compound & symmetry & case & functional & remark & calculated E$_{gap}$ [eV] & experimental value \\
\hline
Mg3WO6 & P21/c & (010) surface, 10.6 Å film & LAK & - & 3.42 & - \\
Sr2CaO3 & P-3m1 & (10-10) surface, 12.3 Å film & hybrid DFT (HSE06) & - & 1.97 & - \\
Ba$_5$Se$_2$S$_2$Te & Cm & - & PBE0 & - & 3.40 & - \\
Ga$_2$AsSb & Pmn2$_1$ & (110)-oriented surface, slab thickness = 8.1 Å & DFT-PBEsol & - & 0.60 & bulk GaAs0.5Sb0.5 (alloy, F-43m): band gap 0.81 eV \\
ScIrGa & Pnma & (100)-oriented surface, slab thickness = 12.6 Å & optB86b-vdW & - & 0.00 & - \\
PtNiCu2Al6 & Cm & (010) surface, 8.3 Å film & hybrid DFT (HSE06) & - & 0.00 & - \\
Ge$_5$S$_2$SeTe$_2$ & Cm & (010)-oriented surface, slab thickness = 4.0 Å & HISS & - & 1.56 & - \\
ScTiSi & P4/nmm & (001)-oriented surface, slab thickness = 7.2 Å & PBEsol+DMFT & - & 0.00 & - \\
Ca$_3$N$_2$ & P-3m1 & (11-20)-oriented surface, slab thickness = 7.7 Å & HSEsol & - & 1.33 & bulk Ca3N2 (α, anti-bixbyite, Ia-3): band gap 1.55 eV \\
Mg2Cd3Se2Te3 & Cm & (010) surface, 4.5 Å film & DFT (r2SCAN) & - & 2.80 & - \\
MgZn2S3 & Imm2 & (010) surface, 17.4 Å film & DFT (LDA) & - & 2.36 & - \\
NiBi$_2$F$_8$ & C2/m & 2D sheet, 2 layers thick & HISS & not the ground state & 6.35 & - \\
Na$_2$CdSnSe$_4$ & I-42m & - & hybrid DFT (HSE06) & - & 2.31 & - \\
Ti$_2$MnFe & Fm-3m & - & DFT (LDA) & - & 0.00 & - \\
SnO2 & P42/nmc & - & DFT (LDA) & - & 1.14 & SnO2 (P42/mnm): band gap 3.6 eV (300 K, optical) \\
Ca$_2$AlSi & Amm2 & (010)-oriented surface, slab thickness = 6.6 Å & HISS & - & 0.00 & - \\
Mg$_2$Pt$_2$ZnIn & P-4m2 & - & HISS & - & 0.00 & - \\
Sn$_3$Te$_2$S$_2$ & C2/m & - & hybrid DFT (HSE06) & - & 0.00 & - \\
α-Rb$_2$Te & Pnma & (110)-oriented surface, slab thickness = 9.4 Å & HSE12s+SOC & - & 1.98 & bulk Rb2Te (phase not stated): band gap 3.3 eV \\
Rh$_4$Co$_5$ & I4/mmm & - & rMS-RPBEl & - & 0.00 & - \\
Ga$_4$Al$_5$InP$_4$Sb$_6$ & Cm & - & hybrid DFT (HSE06) & - & 0.71 & - \\
Y$_2$Ni$_6$B & Fm-3m & (111)-oriented surface, slab thickness = 4.5 Å & hybrid DFT (HSE06) & - & 0.00 & - \\
ZrV$_3$C$_4$ & R-3m & - & DFT (LDA) & - & 0.00 & - \\
Nb$_4$CrN$_5$ & I4/m & (100)-oriented surface, slab thickness = 10.3 Å & hybrid DFT (HSE06) & - & 0.00 & - \\
Y5Sn3 & I4/mcm & (101) surface, 5.4 Å film & hybrid DFT (HSE06) & - & 0.00 & - \\
InGa2As3 & C2 & (100) surface, 12.3 Å film & DFT-PBEsol & - & 0.75 & - \\
Zn2PAt & I-42d & - & DFT (r2SCAN) & - & 1.75 & - \\
Zr3MoC2N2 & Cm & (010) surface, 4.8 Å film & DFT-PBEsol & - & 0.00 & - \\
Mg3TiNi4 & P4/mmm & (110) surface, 6.3 Å film & hybrid DFT (HSE06) & - & 0.00 & - \\
MoAs$_2$ & C2/m & - & DFT (LDA) & - & 0.00 & band gap 0 eV (a metal, no gap) \\
Sc$_5$Ag$_4$In & P4/mmm & - & hybrid DFT (HSE06) & - & 0.00 & - \\
Y$_6$Al$_2$C & Fm-3m & (111)-oriented surface, slab thickness = 11.1 Å & hybrid DFT (HSE06) & - & 0.00 & - \\